Simulation summary

1. CGe4Si3Sn2 (space group R3m): DFT (r2SCAN) (remark: doubtful: it includes the strain energy of another functional's geometry) formation energy 0.41 eV/atom
2. BN3Sc2 (space group P-3m1): DFT-PBEsol formation energy -0.94 eV/atom
3. Cs2VP2 (space group Ibam): DFT-PBE formation energy -0.51 eV/atom
4. Cd4SiS6 (space group Cc): DFT (LDA) (remark: doubtful: it includes the strain energy of another functional's geometry) formation energy -0.71 eV/atom
5. Cl2LiNa (space group P4/mmm): WC formation energy -1.82 eV/atom
6. NbReS4 (space group P-6m2): DFT-PBE (remark: doubtful: it includes the strain energy of another functional's geometry) formation energy -0.73 eV/atom
7. Hf2NbTa2C5 (space group Imm2): LAK formation energy -0.83 eV/atom
8. Mn2CoPdNi12 (space group I4/mmm): PET-OMat-S (machine-learned potential) formation energy -0.04 eV/atom
9. TiCrO3 (space group R3c): DFT-PBE formation energy -2.43 eV/atom
10. FIn2Sb (space group P4/nmm): SevenNet-l3i5 (machine-learned potential) formation energy -0.88 eV/atom
11. SnSi7C8 (space group R3m): PBEsol+D3 (remark: doubtful: it includes the strain energy of another functional's geometry) formation energy -0.05 eV/atom
12. AgO3Ta (space group Pm-3m): DFT-PBEsol (remark: doubtful) formation energy 0.35 eV/atom
13. S2Ta (space group Pnnm): MACE-MPA-0 (machine-learned potential) formation energy -0.88 eV/atom; vs measured: S2Ta (P63/mmc): formation enthalpy -354 kJ/mol (powder, Kubaschewski's thermochemical tables)
14. O3RuV (space group R3c): DFT-PBE (remark: not the ground state) formation energy -1.56 eV/atom
15. AuNbO6Sr2 (space group Fm-3m): MS2 (remark: doubtful: it includes the strain energy of another functional's geometry) formation energy -2.08 eV/atom
16. K4Se4Ti (space group P-43m): DFT-PBEsol formation energy -1.16 eV/atom
17. InN3ScY (space group P-3m1), P-3m1 order with 33% unlike pairs: PET-OMat-S (machine-learned potential) formation energy -1.13 eV/atom
18. La2Hf2O7 (space group Cmc21): SevenNet-l3i5 (machine-learned potential) formation energy -3.54 eV/atom
19. MgPb2S2Se (space group Immm): SCAN (remark: doubtful: it includes the strain energy of another functional's geometry) formation energy -0.85 eV/atom
20. AlN3Sc2 (space group P-3m1), P3m1 order with 33% unlike pairs: DFT (r2SCAN) formation energy -1.87 eV/atom
21. MoTe8W3 (space group P-6m2): r2SCAN+rVV10 formation energy -0.14 eV/atom
22. C2HfTa (space group R-3m): SevenNet-l3i5 (machine-learned potential) formation energy -0.87 eV/atom
23. AlGe2SbTe5 (space group P3m1): DFT (LDA) formation energy -0.17 eV/atom
24. As2GeS2Te2 (space group R3m): DFT (r2SCAN) (remark: doubtful: it includes the strain energy of another functional's geometry) formation energy 0.11 eV/atom